Calculated properties

## monoclinic SrLa2O4 (C2/m)
HISS+SOC results
calculated smallest direct gap: 4.402 eV

## orthorhombic Mg3ZnO4 (Cmmm), at 6 GPa
DD-r2SCANH results
calculated smallest direct gap: 7.211 eV

## RbMgBi (P4/nmm), -0.75% biaxial strain in the (110) plane
B1WC results
calculated smallest direct gap: 1.217 eV
energy relative to the unstrained cell: 0.668 meV/atom
mean in-plane stress, positive in tension: -0.354 GPa

## tetragonal Sr3Sc2O6 (I4/mmm), -1.2% biaxial strain in the (001) plane
hybrid DFT (HSE06) results
calculated smallest direct gap: 4.001 eV

## rhombohedral AgYTe2 (R3m)
DFT (r2SCAN) results
calculated smallest direct gap: 1.107 eV

## orthorhombic AlVO4 (Cmcm)
r2SCAN0 results
calculated smallest direct gap: 5.729 eV

## trigonal Al3BN3P (P3m1)
hybrid DFT (HSE06) results
calculated smallest direct gap: 2.483 eV

## rhombohedral Zr3SeS5 (R3), -0.5% biaxial strain in the (0001) plane
HSE06+D3 results
calculated smallest direct gap: 2.094 eV
energy relative to the unstrained cell: 0.647 meV/atom
mean in-plane stress, positive in tension: -0.786 GPa

## orthorhombic KNaAu2Te2 (Amm2)
GW (G₀W₀@HSE06) results
calculated smallest direct gap: 2.968 eV

## orthorhombic CsInBr3 (Imm2), -4.5% biaxial strain in the (001) plane
hybrid DFT (HSE06) results
calculated smallest direct gap: 3.563 eV

## tetragonal CsLiCdSe2 (I-4m2), on the lattice of CsLiCdS2
hybrid DFT (HSE06) results
calculated smallest direct gap: 2.896 eV

## AlBN2 (Pm), +1.2% biaxial strain in the (100) plane
hybrid DFT (HSE06) results
calculated smallest direct gap: 4.536 eV

## InGa3Al4As8 (R3m)
DFT (r2SCAN) results
calculated smallest direct gap: 0.985 eV

## orthorhombic B6NP5 (Pmm2)
evGW0@PBEsol results
calculated smallest direct gap: 1.766 eV

## rhombohedral MgSnBr6 (R-3), -1.5% biaxial strain in the (0001) plane
hybrid DFT (HSE06) results
calculated smallest direct gap: 2.324 eV
energy relative to the unstrained cell: 1.544 meV/atom
mean in-plane stress, positive in tension: -0.565 GPa

## CaIrO3-type MgGeO3, +1% biaxial strain in the (100) plane, other dimensions held
MVS results
calculated smallest direct gap: 3.996 eV
expt.: unstrained MgGeO3 (Pbca): optical gap 5.68 eV (polycrystal, 295 K, diffuse reflectance)

## monoclinic Sr2Nb2O7 (C2/m), on the lattice of Ca2Nb2O7
DFT-PBEsol results
calculated smallest direct gap: 4.139 eV
expt.: unstrained Sr2Nb2O7 (layered perovskite, Cmc21): band gap 3.9 eV

## tetragonal Si2C3 (I-4m2)
optB86b-vdW results
calculated smallest direct gap: 1.638 eV

## trigonal Cs6OTe2 (P-3m1)
hybrid DFT (HSE06) results
calculated smallest direct gap: 2.657 eV

## K2GeH6 (Fm-3m), on the lattice of K2SiH6
DFT-PBEsol results
calculated smallest direct gap: 1.242 eV

## In3ScO6 (R-3), on the lattice of Y3ScO6
DSH results
calculated smallest direct gap: 3.980 eV

## KAlS2 (I-4m2)
DSH results
calculated smallest direct gap: 4.906 eV

## rhombohedral TeSe2 (R-3m)
r2SCAN+D3(BJ) results
calculated smallest direct gap: 0.243 eV

## rhombohedral KMg2Cd2P3 (R-3m)
hybrid DFT (HSE06) results
calculated smallest direct gap: 1.410 eV
hole mass (harmonic mean over directions): 0.211 m_e

## tetragonal KSrSb (P4/nmm)
r2SCAN0 results
calculated smallest direct gap: 2.768 eV
median energy of the optical transitions: 4.721 eV

## ZrMo2O8 (C2/c), -2.25% uniaxial strain along [001], other dimensions held
hybrid DFT (HSE06) results
calculated smallest direct gap: 4.529 eV

## monoclinic Sr2ZnO2Cl2 (C2/m)
hybrid DFT (HSE06) results
calculated smallest direct gap: 5.635 eV

## Pb2CdSnS4 (Pmm2)
HISS results
calculated smallest direct gap: 0.287 eV

## tetragonal GeSi4 (I-4m2), at 0.5 GPa
DD-PBE0 results
calculated smallest direct gap: 0.899 eV

## cubic BaPdTe (F-43m)
r2SCAN0 results
calculated smallest direct gap: 2.404 eV

## hexagonal CdTe, at 2 GPa
HSEsol results
calculated smallest direct gap: 1.695 eV
expt.: CdTe (wurtzite, P63mc): band gap 1.53 eV (nanostructure, micro-photoluminescence)

## LiCuInAlTe4 (I-4)
hybrid DFT (HSE06) results
calculated smallest direct gap: 2.095 eV